DFT results

GGA-PBEsol predicts that Sr2MnO2Cl2 (I4/mmm) (-0.8% uniaxial strain along [001]) has a net magnetic moment μ of 0.60 μ_B/atom.

HSE06 gives cubic Co₇Ag intermetallic (Fm3̄m) (on the lattice of Co7Cu) a net magnetic moment μ of 1.75 μ_B/atom.

LDA gives tetragonal FePtCu₂ intermetallic (P4mm) a net magnetic moment μ of 0.72 μ_B/atom.

TPSS gives L12 Fe₃Ge a net magnetic moment μ of 1.60 μ_B/atom. Measurements on Fe3Ge (Pm-3m) find a net moment of 1.65 μB/atom (by magnetisation measurements).

TPSS predicts that orthorhombic FeAl intermetallic (Imma) has a net magnetic moment μ of 0.96 μ_B/atom.

r2SCAN50 predicts that rhombohedral NiSnO₃ (nickel tin oxide) (R3c) (remark: not the ground state) has a net magnetic moment μ of 0.40 μ_B/atom.

optB88-vdW predicts that MgMn2O3 (C2/m) has a net magnetic moment μ of 0.00 μ_B/atom.

PBEsol+SOC gives monoclinic MnCoNi₂Te₈ (manganese cobalt nickel telluride) (C2/m) (remark: not the ground state) a net magnetic moment μ of 0.23 μ_B/atom.